Simulation summary

Zn3P2O8 (No. 15), +0.8% uniaxial strain along [010] / PBE / a-axis lattice constant: 8.323 Å / lattice constant b: 5.708 Å / unit cell dimension c: 15.56 Å / density: 3.581 g/cm³ / average nearest-neighbor distance: 1.637 Å / shortest Zn–X distance (X in the first shell): 1.920 Å [observed: Zn3P2O8 (C2/c): a = 8.14, b = 5.63, c = 15.04 Å (on the paper's own axes); unstrained Zn3P2O8 (monoclinic, C2/c): density 3.83 g/cm³]
CdHfAs2O8 (I-4m2) / PBEsol / a-axis lattice constant: 6.882 Å / unit cell dimension c: 6.165 Å / density: 6.469 g/cm³ / average nearest-neighbor distance: 1.793 Å / shortest O–X distance (X in the first shell): 1.710 Å / maximum first-shell bond length around oxygen: 1.713 Å
Pb2Ni3La (No. 191), at 4.5 GPa / PBE / a-axis lattice constant: 5.740 Å / unit cell dimension c: 4.073 Å / density: 10.42 g/cm³ / average nearest-neighbor distance: 2.740 Å / shortest Pb–X distance (X in the first shell): 2.625 Å / maximum first-shell bond length around lead: 2.625 Å
ordered AlSe0.5S0.5 (No. 187), +4.5% biaxial strain in the (0001) plane / PBE+D3(BJ) / a-axis lattice constant: 3.800 Å / unit cell dimension c: 15.58 Å / density: 2.813 g/cm³ / average nearest-neighbor distance: 2.430 Å / shortest S–X distance (X in the first shell): 2.388 Å / maximum first-shell bond length around sulfur: 2.388 Å
ordered Ge1.5Sn1.5N4 (No. 6) / PBE / a-axis lattice constant: 8.493 Å / lattice constant b: 3.285 Å / unit cell dimension c: 8.540 Å / density: 5.477 g/cm³ / average nearest-neighbor distance: 1.914 Å / conventional unit-cell parameter β: 119.2 degrees
wurtzite CdSe (No. 186) / r2SCAN / a-axis lattice constant: 4.343 Å / unit cell dimension c: 7.083 Å / density: 5.492 g/cm³ / average nearest-neighbor distance: 2.657 Å [observed: a = 4.3 Å (hexagonal, point group 6mm, single crystal), density 5.66 g/cm³]
Mn3Ir2Al3 (P-6m2) / PBE / a-axis lattice constant: 4.250 Å / unit cell dimension c: 7.803 Å / density: 8.574 g/cm³ / average nearest-neighbor distance: 2.502 Å / shortest Al–X distance (X in the first shell): 2.454 Å / maximum first-shell bond length around aluminum: 2.805 Å
hexagonal TiBaO3 (No. 194), +2% uniaxial strain along [1-100] / PBE / a-axis lattice constant: 5.841 Å / unit cell dimension c: 14.00 Å / density: 5.689 g/cm³ / average nearest-neighbor distance: 2.155 Å / shortest Ti–X distance (X in the first shell): 1.970 Å / maximum first-shell bond length around titanium: 2.033 Å [observed: unstrained TiBaO3 (hexagonal, P63/mmc): a = 5.735, c = 14.05 Å, density 5.806 g/cm³]
Bi3SbSeTe5 (Cm) / PBE+D3(BJ) / a-axis lattice constant: 20.08 Å / lattice constant b: 4.313 Å / unit cell dimension c: 7.461 Å / density: 7.595 g/cm³ / average nearest-neighbor distance: 3.000 Å / conventional unit-cell parameter β: 97.37 degrees
γ-CuI (F-43m), +2% biaxial strain in the (111) plane / PBE / a-axis lattice constant: 6.163 Å / density: 5.409 g/cm³ / average nearest-neighbor distance: 2.656 Å / shortest I–X distance (X in the first shell): 2.656 Å / maximum first-shell bond length around iodine: 2.673 Å / strain perpendicular to the (111) plane: -1.423 % [observed: unstrained CuI (cubic, F-43m): density 5.62 g/cm³; unstrained CuI (sphalerite, F-43m): a = 6.043 Å (298 K)]
vacancy-ordered double perovskite SnK2Br6 (No. 225) / PBEsol / a-axis lattice constant: 10.53 Å / density: 3.851 g/cm³ / average nearest-neighbor distance: 2.859 Å [observed: a = 10.5 Å (J1_1 (K2PtCl6 type), diffraction); SnK2Br6 (phase not stated): density 3.783 g/cm³]
V2ErYO8 (No. 82), +1.5% biaxial strain in the (001) plane / PBEsol / a-axis lattice constant: 5.080 Å / unit cell dimension c: 10.93 Å / density: 5.724 g/cm³ / average nearest-neighbor distance: 1.833 Å / shortest Er–X distance (X in the first shell): 2.338 Å / maximum first-shell bond length around erbium: 2.372 Å
PtSnS2Se2 (No. 6), at 4 GPa / PBE+D3(BJ) / a-axis lattice constant: 4.972 Å / lattice constant b: 3.705 Å / unit cell dimension c: 6.381 Å / density: 7.570 g/cm³ / average nearest-neighbor distance: 2.470 Å / shortest S–X distance (X in the first shell): 2.422 Å
NiPt (R-3m) / PBE / a-axis lattice constant: 2.715 Å / unit cell dimension c: 12.75 Å / density: 15.53 g/cm³ / average nearest-neighbor distance: 2.641 Å
MnCd4Se5 (No. 160), at 2 GPa / PBEsol / a-axis lattice constant: 4.228 Å / unit cell dimension c: 51.43 Å / density: 5.629 g/cm³ / average nearest-neighbor distance: 2.567 Å / shortest Mn–X distance (X in the first shell): 2.466 Å / maximum first-shell bond length around manganese: 2.520 Å
NbTaCN (No. 156), -2.4% biaxial strain in the (0001) plane / PBE / a-axis lattice constant: 3.189 Å / unit cell dimension c: 6.030 Å / density: 9.379 g/cm³ / average nearest-neighbor distance: 2.039 Å / shortest C–X distance (X in the first shell): 2.042 Å / maximum first-shell bond length around carbon: 2.076 Å
Li2TaNbO6 (R3), -2% biaxial strain in the (0001) plane / PBEsol / a-axis lattice constant: 5.035 Å / unit cell dimension c: 13.97 Å / density: 6.233 g/cm³ / average nearest-neighbor distance: 1.916 Å / shortest Ta–X distance (X in the first shell): 1.901 Å / maximum first-shell bond length around tantalum: 2.078 Å
ordered Hf0.4Ti0.6O2 (No. 166), at 5 GPa / PBE / a-axis lattice constant: 3.495 Å / unit cell dimension c: 41.73 Å / density: 7.454 g/cm³ / average nearest-neighbor distance: 2.064 Å / shortest Ti–X distance (X in the first shell): 1.993 Å / maximum first-shell bond length around titanium: 2.117 Å
WCa2N2 (No. 12) / PBE / a-axis lattice constant: 11.04 Å / lattice constant b: 5.168 Å / unit cell dimension c: 6.611 Å / density: 5.771 g/cm³ / average nearest-neighbor distance: 2.125 Å / conventional unit-cell parameter β: 117.0 degrees
ZnCd4Mg2S7 (No. 166), -1% biaxial strain in the (0001) plane / PBE / a-axis lattice constant: 3.753 Å / unit cell dimension c: 65.77 Å / density: 4.895 g/cm³ / average nearest-neighbor distance: 2.653 Å / shortest Cd–X distance (X in the first shell): 2.711 Å / maximum first-shell bond length around cadmium: 2.732 Å
ordered Zr0.25Ti0.75O2 (No. 6), -2% uniaxial strain along [100] / PBEsol / a-axis lattice constant: 5.916 Å / lattice constant b: 3.775 Å / unit cell dimension c: 9.253 Å / density: 2.916 g/cm³ / average nearest-neighbor distance: 1.854 Å / shortest Zr–X distance (X in the first shell): 1.929 Å
LiAgGa2O4 (P3m1), -2.4% uniaxial strain along [0001] / PBEsol / a-axis lattice constant: 3.149 Å / unit cell dimension c: 22.11 Å / density: 5.565 g/cm³ / average nearest-neighbor distance: 1.884 Å / shortest Li–X distance (X in the first shell): 1.896 Å / maximum first-shell bond length around lithium: 1.983 Å
ordered In0.5Al0.5Sb (No. 156), -0.75% uniaxial strain along [11-20] / r2SCAN / a-axis lattice constant: 4.487 Å / unit cell dimension c: 7.410 Å / density: 4.978 g/cm³ / average nearest-neighbor distance: 2.716 Å / shortest Sb–X distance (X in the first shell): 2.680 Å / maximum first-shell bond length around antimony: 2.838 Å
CdZnLi2P2 (No. 115) / PBE / a-axis lattice constant: 4.200 Å / unit cell dimension c: 5.948 Å / density: 4.014 g/cm³ / average nearest-neighbor distance: 2.554 Å / shortest Zn–X distance (X in the first shell): 2.512 Å / maximum first-shell bond length around zinc: 2.512 Å